DFT results

formula & symmetry & case & functional & result & experimental value \\
\hline
MnCd$_2$MgTe$_4$ & I$\bar{4}$2m, #121 & - & r²SCAN+rVV10 & total magnetic moment per atom 0.00 μB per atom & - \\
Co$_2$Fe$_2$MgSi$_3$ & P$\bar{4}$m2, #115 & - & DFT-r2SCAN & total magnetic moment per atom 0.00 μB per atom & - \\
Ti(N3)Cl3 & Cm & - & r²SCAN+rVV10 & minimum optical vibrational frequency 57 1/cm; highest Γ-point phonon frequency including LO–TO splitting 2223 1/cm; total width Δω of the hyperbolic spectral ranges 325 1/cm; frequency of the softest polar mode 92 1/cm & - \\
VNiSb & P63/mmc & - & DFT-r2SCAN & ΔH$_f$ -0.18 eV atom⁻¹ & - \\
ZrTi3H4 & Pmmm & - & DFT-PBEsol & ΔH$_f$ -0.43 eV atom⁻¹ & - \\
PtRb$_2$Te$_2$ & Immm, #71 & - & DFT-HSE06 & calculated energy band gap 1.69 eV & - \\
thallium hexafluoroarsenate (TlAsF$_6$) & R$\bar{3}$, #148 & gap: HSE06, wavelength: 589, thickness: 500 & DFT-r2SCAN & calculated Kane energy E$_P$ of the lowest direct interband transition 2.77 eV & - \\
LiLa2CuO4 & P4/mmm & - & DFT-r2SCAN & average volume per atom 14.2 Å³/atom & - \\
La4Ru3 & I-43d & - & DFT-r2SCAN & average volume per atom 24.9 Å³/atom & - \\
Na$_5$H$_5$B$_6$O$_{14}$ & P$\bar{1}$, #2 & - & DFT-HSE06 & total magnetic moment per atom 0.00 μB per atom & - \\
ellisite (Tl3AsS3) & R3m & - & DFT-r2SCAN & conduction-band effective mass 0.52 mₑ & - \\
alpha-chromium oxide hydroxide & R$\bar{3}$m, #166 & - & r²SCAN+U & average volume per atom 8.5 Å³/atom & CrO2H (Pmn21): volume 7.82 Å³/atom (diffraction) \\